DFT results

In the lab, Pd (Fm-3m) shows a shear modulus of 43 GPa (polycrystal), a Young's modulus of 121 GPa (fcc, 293 K, dynamic), a C11 of 234 GPa and a C12 of 176 GPa (single crystal, 300 K). fcc Pd was studied in r2SCAN meta-GGA, where its aggregate shear modulus equals 57.0 GPa, its isotropic modulus of elasticity E equals 155 GPa, its c11 equals 232 GPa, its c12 equals 157 GPa, its c13 equals 157 GPa and its c33 equals 232 GPa.
As measured, GdFeO3 (Pnma) has a highest zone-centre phonon of 640.5 cm⁻¹ (powder, 80 K, Raman). gadolinium orthoferrite (GdFeO3) was studied in RPBE (remark: without LO-TO splitting), where its highest Γ-point phonon frequency equals 531 cm⁻¹.
Experiment gives SnO2 (P42/mnm) a band gap of 3.6 eV (tetragonal). tetragonal rutile SnO2 (r²SCAN-relaxed geometry) was studied in PBE0, where its theoretical lowest direct bandgap equals 3.55 eV.
Within rVV10, Li3NiCoMnO6 (C2, #5) is found to have a site-resolved spin magnetic moment of Ni of 1.45 μB and a site-resolved spin magnetic moment of Mn of 2.40 μB.
When BeI2 (I41/acd) is measured, the volume is 33.01 Å³/atom (diffraction). Within r2SCANh, beta-BeI2 is found to have a cell volume per atom of 35.6 Å³ per atom.
Ni3S2 (R32) was studied in r2SCAN+D4, where its magnetization M equals 0.00 μB per atom.
As measured, RuS2 (Pa-3) has a = 5.6 Å (pyrite, 298 K, X-ray diffraction). pyrite-type RuS2 (Pa-3) was studied in DFT (PBEsol), where its a equals 5.580 Å.
Tl4Nb2S11 (P-1) was studied in BEEF-vdW, where its a equals 8.375 Å, its b equals 9.214 Å, its lattice constant c equals 13.645 Å, its lattice angle α equals 71.58 degrees, its lattice parameter β equals 88.78 degrees and its angle between the a and b axes equals 84.84 degrees.